Calculated properties

formula	space group	observed	method	remark	result
BiCu3S3	No. 19	a = 6.706 Å (300 K, powder XRD, on the paper's own axes)	BEEF-vdW	-	unit-cell parameter a 6.852 Å; length of lattice vector b 7.962 Å; cell parameter along the c axis 10.537 Å
topaz-OH (Al2SiO4(OH)2)	No. 62	-	BEEF-vdW	-	C33 264 GPa; C44 100 GPa; C66 90.8 GPa
wolframite InTaO4	P2/c	-	optB86b-vdW	-	rigidity modulus μ of the isotropic aggregate 70.1 GPa; Young's modulus (isotropic average) 186 GPa; Poisson's ratio of a randomly oriented polycrystal 0.324; C11 250 GPa; C12 148 GPa; C13 145 GPa
CoPS3	C2/m	-	r²SCAN+D4	-	V/N 19 Å3/atom
rhombohedral nickel subsulphide	-	-	revPBE+D3	D3 may have made this false	net magnetic moment μ 0.0 Bohr magnetons per atom
M-type hexaferrite BaM	-	saturation moment per atom = 0.616 μB (M-type magnetoplumbite)	revPBE	-	net magnetic moment μ 0.6 Bohr magnetons per atom
tetragonal caesium superoxide	No. 139	formation enthalpy = -137.64 kcal/mol for Cs2O4	HSEsol	-	formation energy per atom -0.9 eV atom⁻¹
Cr2N	P-31m	a = 4.76, c = 4.438 Å (hexagonal)	r²SCAN+D4	-	unit-cell parameter a 4.833 Å; cell parameter along the c axis 4.519 Å
zirconium silicon sulfide	No. 129	bulk modulus = 141 GPa (tetragonal PbFCl-type, high-pressure synchrotron XRD)	r²SCAN, Reuss's bound at 300 K	-	bulk modulus K 126 GPa
Cs2W3O9(TeO3)	No. 173	-	r²SCAN+rVV10	-	formation energy per atom -2.2 eV atom⁻¹
NaCl-type silver monofluoride	-	zone-centre TO phonon = 5.1 THz (NaCl structure)	PBE+D3	without LO-TO splitting	ω_max(Γ) 181 cm-1
chalcopyrite magnesium silicon diphosphide	-	-	optB86b-vdW	-	formation energy per atom -0.4 eV atom⁻¹